First-principles data

According to HSE06@PBE, cubic BAs [F-43m] (+2.4% uniaxial strain along [001]) has a calculated band-gap energy of 1.61 eV. When unstrained BAs (zincblende, F-43m) is measured, the band gap is 1.82 eV.

At the DFT (LDA) level, fluorite TiO2 [Fm-3m] shows a calculated band-gap energy of 1.01 eV. When TiO2 (tetragonal) is measured, the band gap is 3.1 eV.

According to DFT-PBE, cubic Rb4Br3F [Pm-3m] has a calculated band-gap energy of 3.86 eV.

At the DFT-PBE level, zinc-blende BeS [F-43m] (-3% uniaxial strain along [111]) shows a calculated band-gap energy of 2.91 eV. Experiment gives unstrained BeS (F-43m) a band gap of 5.5 eV.

According to DFT-PBEsol, orthorhombic Pt2GeSi [Pmm2] (lattice parameters set to Ni2GeSi values) has a calculated band-gap energy of 0.00 eV.

According to DFT-PBEsol, SnSi [F-43m] has a calculated band-gap energy of 0.46 eV.

According to DFT (r2SCAN), rhombohedral InScN2 [R3m] (+2.25% strain applied along the [11-20] axis) has a calculated band-gap energy of 1.58 eV.

According to PBE0, calcite-type AlBO3 [R-3c] has a calculated band-gap energy of 8.65 eV.

According to revTPSS, zinc-blende CdTe [F-43m] (-3% uniaxial strain along [111]) has a calculated band-gap energy of 0.80 eV. Measurements on unstrained CdTe (F-43m) find a band gap of 1.44 eV.

At the hybrid DFT (HSE06) level, tetragonal PtS shows a calculated band-gap energy of 1.66 eV. In the lab, PtS (P42/mmc) shows an optical gap of 0.8 eV (tetragonal, B17, polycrystal).

At the GW (G0W0@PBE) level, ZnO shows a calculated band-gap energy of 1.96 eV. In the lab, it shows a band gap of 3.37 eV (wurtzite, bulk).

At the PBE+D3(BJ) level, calcite CaCO3 shows a calculated band-gap energy of 4.97 eV.

According to PBEsol+D3, tetragonal AlGaN2 [P4/mmm] (+1.2% (001) biaxial strain) has a calculated band-gap energy of 0.96 eV.

At the RPBE level, trigonal ZrHfCAs [P3m1] shows a calculated band-gap energy of 0.00 eV.

At the PBE0@PBE level, cubic MoBeO4 [F-43m] shows a calculated band-gap energy of 6.51 eV.

According to PBE0@PBE, tetragonal GaYN2 [P-4m2] (-2% (001) biaxial strain) has a calculated band-gap energy of 2.36 eV.